First-principles data

formula  symmetry  system  expt.  functional  remark  result
CdSb  Pbca, No. 61  -  volume = 28.46 Å³/atom (diffraction)  PET-MAD-S 1.6 (machine-learned potential)  -  volume per atom 29 Å³ per atom
alpha-SrSi$_2$  -  (001) slab, 6.5 Å film  -  r2SCAN  -  work function φ 3.4 eV
In$_3$Ga$_2$PAs$_4$  Cm, No. 8  neutral vacancy on the As sublattice (site 2 of 4), 30-atom cell, from the pure elements  -  PBE  -  defect formation energy 2.7 eV
Ru$_2$Pt  R32, No. 155  -  -  r2SCAN  -  length of lattice vector a 4.733 Å; c-axis lattice parameter 13.10 Å
RuCuAl4  R-3m  -  -  LDA  doubtful: the average over energy may be far from the value at the Fermi level itself, and can even change the other way  D(E) averaged from about 0.4 eV below to about 0.4 eV above E$_F$ 0.381 states/eV per atom
InGaAlBSb4  Cm  -  -  PBE  -  volume per atom 28 Å³ per atom
CdZn3Se2Te2  Cmm2  -  -  PBE  -  direction-averaged hole mass m$_h$ (harmonic mean) 0.170 m_0; G$_{VRH}$ 20.82 GPa; VRH-averaged elastic modulus E 54.29 GPa
MgPd  -  (110) film, about 9 Å thick, with Al for the outermost Mg  -  LDA  doubtful  D(E) averaged from about 0.2 eV below to about 0.2 eV above E$_F$ 0.477 states/eV per atom
Tl$_2$AlInSe$_4$  I-42m, No. 121  -  -  rev-vdW-DF2  -  bulk modulus K 30 GPa
ScAsSe$_2$Te  R3m, No. 160  -  -  GLLB-SC  -  direction-averaged hole mass m$_h$ (harmonic mean) 0.173 m_0
Ti$_3$In  -  film with its surfaces parallel to the (0001) planes, about 7 Å thick, with Hf for the outermost In  -  PBEsol  -  D(E) averaged from about 0.2 eV below to about 0.2 eV above E$_F$ 1.721 states/eV per atom; spin polarisation near the Fermi level 16.16 %; maximum local spin moment 0.465 μB
Cu3Au-type TaIr$_3$  -  -  volume = 14.70 Å³/atom (diffraction)  PBE  -  volume per atom 15 Å³ per atom